Simulation summary

[GGA-PBE] zinc-blende AlSb, (110) face, 13.2 Å slab: surface energy = 0.55 J/m2
[GGA-PBE] Mg2 Pd1 Zn1 (Fm-3m), (110) face, 9.1 Å slab: surface energy = 0.89 J/m2
[GGA-PBEsol] tetragonal SrTiO3, (100) face, 11.0 Å slab: E_vac − E_CBM = 3.76 eV [experiment: SrTiO3 (Pm-3m): electron affinity = 3.9 eV]
[r²SCAN] C1 N3 Ti2 Zr2 (R-3m): DOS near E_F (about ±0.4 eV) = 0.326 states/eV per atom
[MACE-MPA-0 (machine-learned potential)] O6 Ru1 Sr2 Zr1 (I4/m): V/N = 13.5 Å³ per atom
[r2SCAN+D3(BJ)-ATM] Ba2BiTaO6 (Pm), neutral Ba vacancy, 30-atom cell, from the pure elements (remark: doubtful: it includes the strain energy of another functional's geometry): E_f = 5.85 eV
[r²SCAN] c-Si, (001) face, H-terminated 5.4 Å slab: E_vac − E_CBM = 3.31 eV
[rev-vdW-DF2] α-cristobalite SiO2 (P41212), (001) surface, 7.0 Å film: computed smallest valence-to-conduction band gap at the same k-point = 3.933 eV [experiment: bulk SiO2 (P42/mnm): optical gap = 8.75 eV (single crystal, 290 K, optical absorption threshold)]
[GGA-PBEsol] Al3 As1 In3 P5 (Cm): enthalpy of formation = -0.36 eV per atom
[rev-vdW-DF2] Bi1 Sb1 Sn1 Te4 (R3m), two-dimensional structure, 2-layer-thick film (remark: doubtful): E_vac − E_CBM = 4.59 eV
[GGA-PBEsol] MnFe2Co3P3 (Amm2) (remark: doubtful: the average over energy may be far from the value at the Fermi level itself, and can even change the other way): DOS near E_F (about ±0.4 eV) = 0.638 states/eV per atom, spin polarization ratio near the Fermi energy = -41.52 %
[GGA-PBE] Mo1 S3 Te3 W2, two-dimensional structure (remark: doubtful: the cell and its end members may not have kept one structure): alloy formation energy referenced to the corresponding MoSTe and WSTe sheets = -2.873 meV per atom